Computed values

orthorhombic MgSiN2 (space group No. 33), +1.6% strain along [001], no Poisson relaxation | TASK | hole mass (harmonic mean over directions) 1.456 m_e
chalcopyrite AgInTe2 | PET-OMat-S (machine-learned potential) | volume 35.1 Å³ per atom; vs experiment: volume 33.02 Å³/atom (diffraction)
NaCu2SbS4 (space group No. 121), same cell size and shape as AgCu2SbS4 | r²SCAN | mean distance to the nearest neighbour 2.338 Å | mean distance from the Na site to its 4 nearest neighbours 2.610 Å
mercury zinc selenide Hg2Zn5Se7 (space group No. 119) | optB86b-vdW | computed band gap 0.25 eV
intermetallic TaCu5 (space group No. 189) | r²SCAN | volume 12.6 Å³ per atom
Li6PO5I (space group No. 216), biaxial ε_∥ = +2%, (001) plane | LDA (remark: doubtful) | hole mass (harmonic mean over directions) 2.846 m_e
ruthenium iridium oxide RuIrO4 (space group No. 31), (001) plane strained biaxially by +2.4%, remaining dimensions unchanged | LDA | density of states within about 0.4 eV of the Fermi level 0.578 states/eV per atom | energy relative to the unstrained cell 26.29 meV/atom | mean in-plane stress, positive in tension 16.26 GPa
sodium copper indium selenide NaCuIn2Se4 (space group No. 42) | r²SCAN | volume 27.2 Å³ per atom
Fe6C3N2 (space group R-3m), at 4 GPa | r²SCAN | change in volume -1.637 %
intermetallic Ni2AgIn4 (space group No. 166) | SevenNet-0 (machine-learned potential) | lowest optical phonon at the zone centre (negative if imaginary) 52.78 cm⁻¹
intermetallic Ta3Mn2Pd (space group No. 123) | LDA | density of states within about 0.2 eV of the Fermi level 0.492 states/eV per atom
Ir4Sb4SeS3 (space group No. 146) | HSE06 | formation energy -0.67 eV per atom
intermetallic Co3RuAg6Cu6 (space group No. 6), uniaxial strain ε = -0.5% along [100] | r²SCAN | density of states within about 0.4 eV of the Fermi level 0.480 states/eV per atom | spin polarisation near the Fermi level -30.06 % | largest spin moment on one atom 2.051 μB
plutonium ruthenium silicide PuRu2Si2 (space group No. 69), biaxial ε_∥ = +3.6%, (001) plane | PET-OMat-S (machine-learned potential) (remark: not the ground state) | energy relative to the unstrained cell 35.16 meV/atom | mean in-plane stress, positive in tension 9.468 GPa
lanthanum tin germanide La2Sn2Ge (space group No. 63) | PBEsol | density of states within about 0.2 eV of the Fermi level 0.732 states/eV per atom
lutetium scandium manganese carbide LuScMn4C4 (space group No. 22), biaxial ε_∥ = +3.6%, (001) plane | LDA | computed band gap 0.00 eV
InGaAsSb (space group No. 123) | PET-MAD-S 1.6 (machine-learned potential) | bulk modulus 59 GPa
Al5N2PAs2 (space group No. 44) | r²SCAN | volume 16.4 Å³ per atom
Mg2CdZn4O7 (space group R3m) | HSE06 | computed band gap 2.03 eV
intermetallic CoNi2Pt3Al6 (space group No. 6) | r²SCAN+rVV10 (remark: doubtful: it includes the strain energy of another functional's geometry) | formation energy -0.78 eV per atom
β-TaNO, 20 GPa | HSE06 | electron effective mass 0.71 electron masses
cadmium iridium oxide Cd2IrO4 (space group No. 10), same cell size and shape as Mn2IrO4 | r²SCAN | mean distance to the nearest neighbour 2.068 Å | mean distance from the Cd site to its 6 nearest neighbours 2.236 Å
copper gallium germanide Cu12Ga3Ge (space group No. 42), biaxial ε_∥ = +0.5%, (100) plane | r²SCAN | density of states within about 0.4 eV of the Fermi level 0.290 states/eV per atom | energy relative to the unstrained cell 0.454 meV/atom | mean in-plane stress, positive in tension 1.353 GPa
intermetallic Zr4Cu3 (space group No. 139) | PET-OMAD-S (machine-learned potential) | bulk modulus 111 GPa